According to r2SCAN+rVV10, TlLa₅Se₈ (I4̄, No. 82) has an average volume per atom of 27 Å³/atom.
According to PBE, LaAgPb (F4̄3m, No. 216) has an average volume per atom of 30 Å³/atom.
At the PBE level, CrVO4-type TlPO₄ shows an average volume per atom of 14 Å³/atom. In the lab, it shows a volume of 12.73 Å³/atom (diffraction).
At the r2SCAN level, LiCaSb (F-43m) shows an average volume per atom of 30 Å³/atom.